Calculated properties

Q: What does r2SCAN+rVV10 give for PbAuF<sub>5</sub> (space group C2/c)?
A: The volume is 16.6 Å³/atom.

Q: What does DFT-r2SCAN give for B2 TiRu (space group Pm-3m)?
A: The volume is 14.4 Å³/atom.
Experimentally, it has a volume of 14.47 Å³/atom (diffraction).

Task: estimate the r2SCAN+rVV10 result for TlYTe<sub>4</sub> (space group P4/nmm).
Answer: volume 30.9 Å³/atom

Task: estimate the r2SCAN+rVV10 result for Ge2Te3 (space group P-31m).
Answer: volume 29.5 Å³/atom

Task: estimate the DFT-r2SCAN result for Hf3Be4C5 (space group R-3m).
Answer: volume 9.7 Å³/atom

Task: estimate the DFT-r2SCAN result for half-Heusler MnNiSb (space group F-43m).
Answer: volume 17.0 Å³/atom
In the lab, it shows a volume of 17.23 Å³/atom (diffraction).

Q: What does r2SCAN+rVV10 give for RbPrZnS<sub>3</sub> (space group Cmcm)?
A: The volume is 27.1 Å³/atom.

Q: What does DFT-r2SCAN give for MnTiTe<sub>2</sub> (space group P-6m2)?
A: The volume is 23.6 Å³/atom.

Task: estimate the DFT-r2SCAN result for Ta<sub>3</sub>Ru (space group Fm-3m).
Answer: volume 16.6 Å³/atom

Q: What does r2SCAN+rVV10 give for Sr5Sb2O2 (space group Ima2)?
A: The volume is 29.2 Å³/atom.

Task: estimate the r2SCAN+rVV10 result for BaMn<sub>2</sub>OTe<sub>2</sub> (space group Pmmn).
Answer: volume 27.3 Å³/atom

Task: estimate the DFT-r2SCAN result for Sc6N7 (space group P-3m1).
Answer: volume 11.4 Å³/atom

Task: estimate the DFT-PBEsol result for LaZnSi (space group P-6m2).
Answer: volume 21.8 Å³/atom

Q: What does DFT-r2SCAN give for TiNbN<sub>2</sub> (space group R-3m)?
A: The volume is 10.1 Å³/atom.

Task: estimate the DFT-HSE06 result for TlGaSi<sub>7</sub>Te<sub>12</sub> (space group P1).
Answer: volume 46.4 Å³/atom

Q: What does DFT-r2SCAN give for LaSn6Ru3IrTe6 (space group R3)?
A: The volume is 24.6 Å³/atom.

Q: What does DFT-r2SCAN give for BaRuO<sub>4</sub> (space group P2<sub>1</sub>/c)?
A: The volume is 17.2 Å³/atom.

Q: What does r2SCAN+rVV10 give for Tl<sub>2</sub>TiOS<sub>2</sub> (space group P2<sub>1</sub>/c)?
A: The volume is 25.0 Å³/atom.

Q: What does DFT-r2SCAN give for W3S4 (space group R-3)?
A: The volume is 19.2 Å³/atom.

Task: estimate the r2SCAN+rVV10 result for Tl4Si2Te5Se (space group P-1).
Answer: volume 31.4 Å³/atom

Task: estimate the DFT-r2SCAN result for LiSrAsO<sub>4</sub> (space group P31c).
Answer: volume 13.6 Å³/atom

Task: estimate the r2SCAN+rVV10 result for H<sub>4</sub>BN (space group Amm2).
Answer: volume 8.0 Å³/atom
In the lab, H4BN (Pbcm) shows a volume of 8.30 Å³/atom (180 K, diffraction).

Q: What does DFT-r2SCAN give for Hf<sub>2</sub>Al<sub>4</sub>C<sub>5</sub> (space group R-3m)?
A: The volume is 11.8 Å³/atom.

Q: What does DFT-r2SCAN give for O1-CoO<sub>2</sub>?
A: The volume is 10.2 Å³/atom.
Measurements on CoO2 (Cm) find a volume of 10.12 Å³/atom (diffraction).